Computed values

[SevenNet-0 (machine-learned potential)] tantalum tungsten chromium phosphide TaWCr2P4 (Amm2), pressure: 6 GPa (remark: doubtful: it relaxed to a cell whose proportions differ from the given one's by over 8%): V/N = 13.3 Å3/atom
[PET-MAD-S 1.6 (machine-learned potential)] barium metaantimonate (BaSb2O6) (P-31m), -1.2% biaxial strain parallel to (11-20): V/N = 15.7 Å3/atom; vs experiment: unstrained BaSb2O6 (P-31m): volume 15.59 Å³/atom (294 K, diffraction)
[CHGNet 0.3.0 (machine-learned potential)] cesium hexachlorostannate(IV) (Cs2SnCl6) (Fm-3m), pressure: 1 GPa: V/N = 31.7 Å3/atom; vs experiment: Cs2SnCl6 (Fm-3m) at ambient pressure: volume 30.77 Å³/atom (diffraction)
[PET-MAD-S 1.6 (machine-learned potential)] TiO2(B) (C2/m), -0.75% uniaxial strain along [010]: V/N = 11.8 Å3/atom; vs experiment: unstrained TiO2 (P42/mnm): volume 10.38 Å³/atom (diffraction)
[GGA-PBEsol] SrMnTiSe4 (Imma), -3% biaxial strain in the (001) plane: V/N = 24.2 Å3/atom
[optB88-vdW] Pb3SeTe2 (P-3m1), pressure: 3 GPa: V/N = 31.4 Å3/atom
[GGA-PBEsol] silver aluminum ditelluride (AgAlTe2) (P-3m1), +1.5% biaxial strain parallel to (0001): V/N = 24.8 Å3/atom; vs experiment: unstrained AgAlTe2 (I-42d): volume 29.31 Å³/atom (diffraction)
[DFT-LDA] cassiterite (tin(IV) oxide): V/N = 11.7 Å3/atom; vs experiment: volume 11.97 Å³/atom (diffraction)
[GGA-PBEsol] Al5P4As (Imm2), uniaxial [100] strain of -2%: V/N = 20.7 Å3/atom
[MACE-MPA-0 (machine-learned potential)] palladium monoxide (PdO) (P63mc): V/N = 12.6 Å3/atom; vs experiment: PdO (P42/mmc): volume 12.23 Å³/atom (diffraction)
[GGA-PBEsol] AlGaB2N4 (Cm), uniaxial [001] strain of +3%: V/N = 8.4 Å3/atom
[Stillinger-Weber (force field)] cadmium zinc sulfide CdZnS2 (P3m1), +2% biaxial strain parallel to (0001): V/N = 22.7 Å3/atom
[GGA-PBE] Mn2SeTe (P-6m2) (remark: not the ground state): V/N = 21.1 Å3/atom
[SevenNet-l3i5 (machine-learned potential)] PtCu4 intermetallic (R-3m), +0.5% biaxial strain parallel to (0001): V/N = 13.0 Å3/atom
[r2SCAN+D3(BJ)] dilithium oxide (Li2O) (Fm-3m): V/N = 8.0 Å3/atom; vs experiment: volume 8.22 Å³/atom (diffraction)
[EAM (force field)] TiCo (Pm-3m), at 4 GPa: V/N = 13.8 Å3/atom
[rev-vdW-DF2] MoS2 (P21/m): V/N = 18.1 Å3/atom; vs experiment: MoS2 (R3m): volume 17.61 Å³/atom (diffraction)
[PET-OMAD-S (machine-learned potential)] CaGe2 (P-3m1): V/N = 22.5 Å3/atom
[GGA-PBE] Sn3Si3C4Ge2 (P3m1): V/N = 16.7 Å3/atom
[GGA-PBEsol] chromium lead oxide CrPb2O5 (C2/m), uniaxial [100] strain of +0.8%: V/N = 16.1 Å3/atom; vs experiment: unstrained CrPb2O5 (C2/m): volume 16.27 Å³/atom (293 K, diffraction)
[GGA-PBE] Mn2CuAuIn8 intermetallic (P422): V/N = 21.2 Å3/atom
[PET-OMAD-S (machine-learned potential)] simple cubic elemental antimony: V/N = 28.7 Å3/atom; vs experiment: volume 31.55 Å³/atom (diffraction)
[AM05] InBN2 (R3m), pressure: 2.5 GPa: V/N = 10.4 Å3/atom
[GGA-PBEsol] hexagonal close-packed platinum: V/N = 15.1 Å3/atom; vs experiment: Pt (Fm-3m): volume 15.08 Å³/atom (diffraction)